Simulation summary

PET-OMat-S (machine-learned potential) run on Mg2Cu3Ni [P-3m1, trigonal] finished: minimum optical phonon frequency ω_min at the Γ point (imaginary modes negative) = 50.24 cm^-1
PET-MAD-S 1.6 (machine-learned potential) run on LuHg2AgSe2S2 [Cm, monoclinic] finished: isotropic shear modulus μ (Hill approximation) = 9.10 GPa, Hill Young's modulus E_H = 25.20 GPa, ν (Hill average) = 0.385, aggregate compressional wave velocity V_P = 2.654 km s⁻¹, polycrystalline shear wave velocity = 1.148 km s⁻¹, θ_D from elastic constants = 128.3 K
r2SCAN run on PdHf2N [R3m, rhombohedral] finished: average DOS within approximately ±0.2 eV of the Fermi level = 0.599 states/eV per atom, mean Fermi velocity ⟨v_F⟩ = 2.995 10⁵ m/s, ħω_p (directional average) = 3.345 eV, intraband plasma energy for polarisation parallel to the basal plane = 3.880 eV, free-carrier plasma energy in the c direction = 1.860 eV, ⟨ρλ⟩ (orientational average) = 16.42 10⁻¹⁶ Ω m²
SevenNet-l3i5+D3(BJ) (machine-learned potential) run on BiSeCl [Pmmn, orthorhombic] (remark: without LO-TO splitting) finished: highest Γ-point phonon frequency = 200 cm^-1
r2SCAN+SOC run on Sn2InAu2Sb [P-4m2, tetragonal] finished: average DOS within approximately ±0.4 eV of the Fermi level = 0.400 states/eV per atom
optB86b-vdW run on FeVSb [P63/mmc, hexagonal] (remark: doubtful) finished: magnetization M = 0.15 μB per atom
r2SCAN run on Cd4HgSe4Te [Imm2, orthorhombic] finished: hole effective mass (harmonic mean over directions) = 0.173 m_0
HSE06 run on NbZrAs [I4/mmm, tetragonal], +1.6% biaxial strain in the (001) plane finished: minimum optical phonon frequency ω_min at the Γ point (imaginary modes negative) = 113.7 cm^-1
HSE06 run on Ti2TaSb [P4/mmm] finished: average DOS within approximately ±0.2 eV of the Fermi level = 0.604 states/eV per atom, mean Fermi velocity ⟨v_F⟩ = 3.946 10⁵ m/s
PET-OMat-S (machine-learned potential) run on Ni5Mo [P-62m, hexagonal] finished: bulk modulus B = 216 GPa
r2SCAN+D3(BJ) run on TiNbHf2N2 [Amm2, orthorhombic] finished: average volume per atom = 14.0 Å³/atom
MACE-MPA-0 (machine-learned potential) run on GaCuCl4 [I-4, tetragonal], +2% biaxial strain in the (001) plane (remark: doubtful: it relaxed to a cell whose proportions differ from the given one's by over 8%) finished: average volume per atom = 29.9 Å³/atom; vs measured: unstrained GaCuCl4 (P-42c): volume 24.90 Å³/atom (288 K, diffraction)
r2SCAN run on Ca4PCl5 [C2/m, monoclinic], +2% uniaxial strain along [100], other dimensions held finished: calculated direct band gap = 2.304 eV
PBEsol run on In3S2 [C2/m, monoclinic] finished: average DOS within approximately ±0.4 eV of the Fermi level = 0.217 states/eV per atom, highest phonon frequency at q = 0 for the cell used in the calculation = 223.6 cm^-1
LDA run on InGeTe [R-3m, rhombohedral], on the lattice of InSnTe (remark: without LO-TO splitting) finished: highest Γ-point phonon frequency = 227 cm^-1
r2SCAN run on Ga2Al4P3As3 [P3m1] finished: lattice parameter along the a axis = 3.929 angstrom, lattice parameter c = 19.42 angstrom, crystal density = 3.615 g/cm³, avg. NN distance r_NN = 2.399 angstrom
PET-OMat-S (machine-learned potential) run on ZrMoHfCN2 [Cmcm, orthorhombic] (remark: doubtful: the cell and its end members may not have kept one structure) finished: enthalpy of mixing ΔH_mix from the I4/mmm end members Hf2ZrCN2 and Mo2ZrCN2 = -24.50 meV per atom
r2SCAN run on As4Te3 [R-3m, rhombohedral] finished: minimum optical phonon frequency ω_min at the Γ point (imaginary modes negative) = 21.14 cm^-1
SCAN+rVV10 run on alpha-AuO2F6, at 1 GPa finished: magnetization M = 0.11 μB per atom
MACE-MPA-0 (machine-learned potential) run on SnHf2SiO8 [P2/m] finished: bulk modulus B = 198 GPa
HSEsol run on Al5AsSb4 [R3m, rhombohedral], at 1.5 GPa (remark: without LO-TO splitting) finished: highest Γ-point phonon frequency = 377 cm^-1
AM05+SOC run on Al3Rh2Ir [P4/mmm, tetragonal] finished: average DOS within approximately ±0.2 eV of the Fermi level = 0.273 states/eV per atom
GAM run on CrSi2 [Fddd, orthorhombic] (remark: without LO-TO splitting) finished: highest Γ-point phonon frequency = 573 cm^-1; vs measured: CrSi2 (P6422): highest zone-centre phonon 456 cm⁻¹ (single crystal, 295 K, circularly polarised Raman)
LDA run on Al3Ag2Sr [P6/mmm, hexagonal] (remark: without LO-TO splitting) finished: highest Γ-point phonon frequency = 363 cm^-1
r2SCAN+rVV10 run on HPbSeCl [C2/m, monoclinic], +1.5% biaxial strain in the (001) plane (remark: without LO-TO splitting) finished: highest Γ-point phonon frequency = 2383 cm^-1
r2SCAN run on InLaTe2 [R3m, rhombohedral], -1% uniaxial strain along [11-20] finished: minimum optical phonon frequency ω_min at the Γ point (imaginary modes negative) = 42.04 cm^-1, orientationally averaged electronic relative permittivity ε_r,∞ = 9.536, zero-frequency electronic refractive index (directional average) = 3.088
PBEsol run on In3Sc2YS6 [C2/m, monoclinic], on the lattice of YSc2In3Se6 (remark: without LO-TO splitting) finished: highest Γ-point phonon frequency = 261 cm^-1
r2SCAN run on SnB2TiS6 [R-3, rhombohedral] finished: CBM effective mass = 0.43 m_0
HSE06 run on fluorite-type In2Au (remark: without LO-TO splitting) finished: highest Γ-point phonon frequency = 117 cm^-1
r2SCAN+D3(BJ) run on Ir2Bi2SeS [P21] finished: ΔH_f = -0.37 eV per atom
PBEsol run on Sc2PN [P4/mmm, tetragonal], at 4.5 GPa finished: average volume per atom = 14.3 Å³/atom
TPSS run on cadmoselite (CdSe), +2% biaxial strain in the (10-10) plane, other dimensions held finished: energy difference ΔE with respect to the unstrained lattice = 6.774 meV per atom, mean in-plane stress σ_∥ (positive = tensile) = 1.852 GPa